Ge2BiAsTe5 in #156, fixed Ge2SbAsTe5 cell | rev-vdW-DF2 | computed min. direct gap 0.358 eV
Ti4CoGe7 in I-4m2 | GGA-PBE | mean atomic volume 15.8 A^3/atom
eta-Hf3N2 in R-3m, -2% biaxial strain in the (0001) plane | r²SCAN | mean atomic volume 13.5 A^3/atom
GeCO4 in #5, fixed SiCO4 cell | r²SCAN | CBM effective mass 0.65 mₑ
InGaO3 in #155, -1.5% isotropic strain within the (10-10) plane | HSE06@PBE | computed min. direct gap 3.450 eV [experimental value: unstrained InGaO3 (β-Ga2O3 type, C2/m): band gap 3.3 eV (approximate)]
CsGaCuAs2 in #115 | DFT-LDA (remark: doubtful) | electronic DOS in a window of about ±0.2 eV centered on the Fermi energy 0.218 states/eV per atom
MgAg2 in #227 | PBE+D3(BJ) (remark: doubtful: it includes the strain energy of another functional's geometry) | E_form -0.06 eV atom⁻¹
HfO2 (hafnium oxide) in #29, +0.75% isotropic strain within the (001) plane | GGA-PBEsol | strain energy Es 1.738 meV/atom | average in-plane stress (tensile positive) 3.550 GPa
AuIn2 in #225 | SevenNet-0 (machine-learned potential) | K0 47 GPa
Li2PtSb in #216 | GGA-PBE | E_form -0.67 eV atom⁻¹
Au2BrI in #38, fixed Au2ClI cell | PBE+D3(BJ) (remark: without LO-TO splitting) | maximum zone-center phonon frequency (no LO-TO splitting) 201 cm^-1
BiSbSe2Te in #160, +1% [1-100] uniaxial strain | PBE+D3(BJ) | lattice parameter c 28.70 Å | mass per unit volume 7.081 g/cm³ | avg. NN distance rNN 2.940 Å | shortest center-to-vertex distance in the Sb coordination polyhedron 2.833 Å | longest Sb–neighbour distance in the first coordination sphere 2.984 Å | mean transverse normal strain -0.328 % [experimental value: unstrained BiSbSe2Te (R3m): a = 4.16, c = 29.41 Å (powder XRD of crushed crystals)]
WMoS2Te2 in #187, at 6 GPa | PBE+D3(BJ) | (V − V0)/V0 -7.968 %
MgCdZn4O6 in Cm, +3.6% shear strain between [001] and [010] | vdW-DF2 | computed min. direct gap 1.080 eV
WS2, sheet, -2% biaxial strain in its plane | GGA-PBEsol | lowest Γ-point phonon frequency excluding acoustic modes (imaginary reported as negative) 301.3 cm^-1
Pb5C4Ge in #160 | GGA-PBEsol | electronic DOS in a window of about ±0.2 eV centered on the Fermi energy 0.180 states/eV per atom
WNbTe4, 2D form | r²SCAN | electronic DOS in a window of about ±0.2 eV centered on the Fermi energy 0.332 states/eV per atom
Ga2AlP3 in #119 | rSCAN | hole effective mass mh* harmonically averaged over directions 0.272 mₑ
Ag3Bi in #221 | GGA-PBEsol | electronic DOS in a window of about ±0.2 eV centered on the Fermi energy 0.294 states/eV per atom | average Fermi velocity 11.02 10⁵ m/s
Mn3Cu2O5 in R-3m | GGA-PBE | electronic DOS in a window of about ±0.2 eV centered on the Fermi energy 0.412 states/eV per atom | spin polarization ratio near the Fermi energy 98.79 % | largest atomic spin magnetic moment 3.781 μ_B
CsGeI3 (cesium germanium iodide) in #160 | GGA-PBEsol | mass per unit volume 4.868 g/cm³ | avg. NN distance rNN 3.082 Å | unit-cell parameter a 8.248 Å | lattice parameter c 10.18 Å | mean first-shell distance ⟨R⟩ for the I site 2.821 Å [experimental value: a = 8.358, c = 10.61 Å (293 K, diffraction)]
GeSi2 in #12, -1.5% isotropic strain within the (001) plane | GGA-PBEsol (remark: without LO-TO splitting) | maximum zone-center phonon frequency (no LO-TO splitting) 513 cm^-1
Ga8P3As3Sb2 in #6, applied [001]–[010] shear of +1.8% | PET-MAD-S 1.6 (machine-learned potential) | strain energy Es 0.710 meV/atom | shearing stress 0.566 GPa
RuNi2Si6 in #71 | LAK | computed band gap 0.00 eV
Zn5S4Se in I-4m2, +2.4% biaxial strain in the (001) plane | r²SCAN | unit-cell parameter a 3.943 Å | lattice parameter c 26.40 Å | mass per unit volume 4.321 g/cm³ | avg. NN distance rNN 2.365 Å | shortest center-to-vertex distance in the Se coordination polyhedron 2.439 Å | longest Se–neighbour distance in the first coordination sphere 2.439 Å
Mg2PBr in R3m | r2SCAN+rVV10 | mean atomic volume 26.8 A^3/atom
TiTa2 in #227, fixed HfTa2 cell | AM05 | net magnetic moment μ 0.29 Bohr magnetons per atom
Cs2Fe3TiF12 in C2/m | PBE+U | mean atomic volume 17.4 A^3/atom
YSc4GaN6 in #99, +2% [001] uniaxial strain | r2SCAN0 | computed min. direct gap 1.952 eV
SnGeO4 in #216 | r²SCAN (remark: without LO-TO splitting) | maximum zone-center phonon frequency (no LO-TO splitting) 1046 cm^-1
Cd2ZnS2Se in #44, +2% [100] uniaxial strain | GGA-PBEsol | unit-cell parameter a 4.151 Å | b-axis lattice constant 12.16 Å | lattice parameter c 5.713 Å | mass per unit volume 4.989 g/cm³ | avg. NN distance rNN 2.415 Å | shortest center-to-vertex distance in the Zn coordination polyhedron 2.319 Å
Ti3C2 MXene in #194 | GGA-PBEsol (remark: doubtful: it includes the strain energy of another functional's geometry) | E_form -0.76 eV atom⁻¹